DFT-PBEsol gives face-centered cubic Pd an electrical resistivity at 300 K of 8.0 μΩ·cm. In experiments on Pd (Fm-3m), the resistivity is 10.8 μΩ cm (bulk value). DFT-PBEsol gives PdPtGeSi (space group Pmn21) (on the lattice of PtNiGeSi) an electrical resistivity at 300 K of 14.4 μΩ·cm. DFT-PBEsol gives ZnRhPtTi (space group I-4m2) (on the lattice of TiPtNiZn) an electrical resistivity at 300 K of 8.9 μΩ·cm. DFT-PBEsol gives cubic ReO3 (at 3 GPa) an electrical resistivity at 300 K of 5.0 μΩ·cm. When ReO3 (Pm-3m) at ambient pressure is measured, the resistivity is 9.2 μΩ cm (295 K).